Simulation summary

orthorhombic TiV$_{5}$ (Cmmm, orthorhombic)
functional: HSE12s
remark: doubtful: it relaxed to a cell whose proportions differ from the given one's by over 8%
calculated band gap: 0.00 eV

tetragonal V$_{4}$Co$_{5}$Sb$_{5}$ (I$\bar{4}$, tetragonal), +2% isotropic strain within the (100) plane
functional: mBJ
calculated band gap: 0.84 eV

C6H6N2O4S (Cc), at 1.5 GPa
functional: PET-MAD-S 1.6+D3(BJ) (machine-learned potential)
mean atomic volume: 9.2 Å³ per atom
experimental value: C6H6N2O4S (Cc) at ambient pressure: volume 10.65 Å³/atom (291 K, diffraction)

rhombohedral Sc$_{4}$RhCo$_{2}$Ag (R$\bar{3}$m, rhombohedral)
functional: PET-OMat-S (machine-learned potential)
isotropic shear modulus μ (Hill approximation): 38.50 GPa
E$_{VRH}$: 102.9 GPa
C$_{11}$: 156.0 GPa
C$_{12}$: 83.58 GPa
C$_{13}$: 75.19 GPa
C$_{33}$: 163.1 GPa

hexagonal zirconium monotelluride (ZrTe) (P$\bar{6}$m2, hexagonal), +1.5% [1$\bar{1}$00] uniaxial strain
functional: v2-sregTM
average band velocity magnitude at E$_{F}$: 2.536 10⁵ m/s

trigonal ordered Ta$_{0.5}$Nb$_{0.5}$N (P$\bar{3}$m1, trigonal), lattice fixed to that of TaMoN$_{2}$
functional: PBEsol
electronic DOS in a window of about ±0.4 eV centered on the Fermi energy: 0.268 states/eV per atom

C22H24S4 (P-1)
functional: r2SCAN+D3(BJ)
mean atomic volume: 9.8 Å³ per atom
experimental value: volume 10.50 Å³/atom (293 K, diffraction)

Ca2HfBiO6 (R3)
functional: r2SCAN
cell parameter a: 5.743 Å
lattice parameter c: 14.69 Å
density: 6.690 g/cm3
avg. NN distance r$_{NN}$: 2.142 Å
smallest first-neighbour distance of calcium: 2.319 Å
maximum first-shell bond length around calcium: 2.471 Å

trigonal BaPtBiO$_{6}$ (P$\bar{3}$1m, trigonal)
functional: rSCAN
calculated band gap: 0.00 eV

vacancy-ordered double perovskite rubidium hexachlorostannate
functional: AM05
mean atomic volume: 31.3 Å³ per atom
experimental value: volume 28.94 Å³/atom (diffraction)

Mn4Al (I4/m)
functional: PET-OMat-S (machine-learned potential)
remark: without LO-TO splitting
highest-frequency Γ mode without LO–TO splitting: 391 cm⁻¹

tetragonal BeMg$_{4}$Te$_{5}$ (I$\bar{4}$, tetragonal)
functional: LDA
m$_{e}$*: 0.15 m₀

M-niobium pentoxide (I4/mmm, tetragonal), -1% [110] uniaxial strain
functional: CHGNet 0.3.0 (machine-learned potential)
mean atomic volume: 14.8 Å³ per atom
experimental value: unstrained Nb2O5 (I4/mmm): volume 14.29 Å³/atom (diffraction)

triclinic Fe$_{10}$MnCo (P$\bar{1}$, triclinic)
functional: PBEsol
electronic DOS in a window of about ±0.4 eV centered on the Fermi energy: 0.998 states/eV per atom
spin polarization around the Fermi energy: 30.43 %
largest on-site spin moment: 2.276 μB

cubic calcium zirconate
functional: AFQMC
incompressibility: 176 GPa
experimental value: CaZrO3 (Pnma): bulk modulus 154 GPa (high-pressure diffraction)

tetragonal Sc$_{2}$Ni$_{9}$Ga (P4/mmm, tetragonal), +2.4% isotropic strain within the (001) plane
functional: HSEsol
remark: doubtful
mean atomic volume: 11.9 Å³ per atom

tetragonal HfZr$_{2}$Cu (P4/mmm, tetragonal)
functional: WC
mean atomic volume: 19.4 Å³ per atom

cubic Fe$_{5}$Al$_{3}$ (Im$\bar{3}$m, cubic), -1% isotropic strain within the (001) plane
functional: PET-OMat-S (machine-learned potential)
energy difference ΔE with respect to the unstrained lattice: 1.312 meV/atom
⟨σ$_{∥}$⟩ (tension positive): -1.808 GPa

monoclinic VFe$_{5}$S$_{8}$ (Pm, monoclinic), under an applied pressure of 20 GPa
functional: r2SCAN
cell parameter a: 8.081 Å
unit-cell parameter b: 3.115 Å
lattice parameter c: 8.219 Å
density: 5.378 g/cm3
avg. NN distance r$_{NN}$: 2.156 Å
smallest first-neighbour distance of vanadium: 2.173 Å

cubic PtZn$_{7}$ (Fm$\bar{3}$m, cubic)
functional: HSE06
electronic DOS in a window of about ±0.2 eV centered on the Fermi energy: 0.182 states/eV per atom

orthorhombic lead(II) oxide, -0.8% [001] uniaxial strain
functional: HSE06+D3
cell parameter a: 6.056 Å
unit-cell parameter b: 5.674 Å
lattice parameter c: 4.665 Å
density: 9.248 g/cm3
avg. NN distance r$_{NN}$: 2.221 Å
smallest first-neighbour distance of lead: 2.221 Å
experimental value: PbO (orthorhombic beta, Pbcm): a = 5.893, b = 5.49, c = 4.753 Å (powder, 295 K, Pbcm setting, neutron diffraction, on the paper's own axes); unstrained PbO (massicot, Pbcm): density 9.642 g/cm³ (X-ray density)

cubic TiTaNbCo (F$\bar{4}$3m, cubic)
functional: HSE06
remark: doubtful: a missing or small moment may come from starting with too little spin, or none
C$_{44}$: 48.22 GPa

monoclinic BaAg$_{2}$IrF$_{8}$ (P2/m, monoclinic), +1.5% isotropic strain within the (100) plane
functional: PBEsol
calculated band gap: 0.00 eV

trigonal Mo$_{3}$S$_{4}$Te$_{2}$ (P3m1, trigonal)
functional: LDA
remark: doubtful: the gap is so narrow that the bands may be crossed or inverted
calculated E$_{g}$^dir: 0.387 eV